formula & space group & theory & remark & mean atomic volume [Å^3/atom] & experimental value \\
\hline
monoclinic Ni₃Sn₄ & C2/m & LDA & - & 17.0 & volume 17.86 Å³/atom (diffraction) \\
rhombohedral Cu₂Al₃ & R-3m & EAM (force field) & - & 13.4 & - \\
SnPbO2 & P4mm & r2SCAN+rVV10 & - & 18.3 & - \\
HfZrNbN3 & Imm2 & GGA-PBEsol & - & 11.2 & - \\
trigonal Te₂MoO₉ & P-3m1 & GGA-PBE & - & 13.7 & - \\
HfTaSi & Fmmm & MACE-MPA-0 (machine-learned potential) & - & 17.3 & - \\
monoclinic ordered Hf₀.₂₅Ti₀.₇₅N & C2/m & MACE-MPA-0 (machine-learned potential) & - & 10.2 & - \\
tetragonal BaCu₂O₂ & I4₁/amd & rigid-ion Morse (force field) & doubtful: it relaxed to a cell whose proportions differ from the given one's by over 8% & 16.0 & volume 16.48 Å³/atom (diffraction) \\
HfSnS4 & C2/m & vdW-DF-cx & - & 22.4 & - \\
monoclinic Al₅Cu₄Ni & C2/m & GGA-PBE & - & 13.9 & - \\
monoclinic ordered Sn₀.₂₅Si₀.₂₅Ge₀.₅ & Cm & RPBE & - & 26.7 & - \\
monoclinic ordered W₀.₅Mo₀.₅S₁.₅Se₀.₅ & Cm & PET-OMat-S+D3(BJ) (machine-learned potential) & - & 18.2 & - \\
Al4SbP3 & P-43m & GGA-PBEsol & - & 22.4 & - \\
monoclinic InAl₂N₃ & Cm & PBEsol+D3(BJ) & - & 11.9 & - \\
orthorhombic WGeSi & Cmmm & PET-OMAD-S (machine-learned potential) & - & 14.1 & - \\
monoclinic TiNb₅Cr₂C₄ & Pm & PET-OMat-S (machine-learned potential) & - & 13.0 & - \\
orthorhombic CdSnAsP & I2₁2₁2₁ & PET-OMat-S (machine-learned potential) & - & 27.8 & - \\
monoclinic GaAl₂N₃ & Cm & PET-MAD-S 1.6 (machine-learned potential) & - & 10.7 & - \\
monoclinic Ge₂SiP₃ & Cm & PBE+D3(BJ) & - & 19.5 & - \\
orthorhombic Y₃Sb₂P & Immm & GGA-PBEsol & - & 26.3 & - \\
tetragonal CaPd₂As₂ & P4/mmm & MACE-MPA-0 (machine-learned potential) & - & 19.2 & - \\
orthorhombic Cs₂NiPd₂Se₄ & Fmmm & SevenNet-0 (machine-learned potential) & - & 29.5 & - \\
δ-TiN & - & LDA & - & 9.1 & volume 9.49 Å³/atom (diffraction) \\
B27 TiSi & - & CHGNet 0.3.0 (machine-learned potential) & - & 14.8 & - \\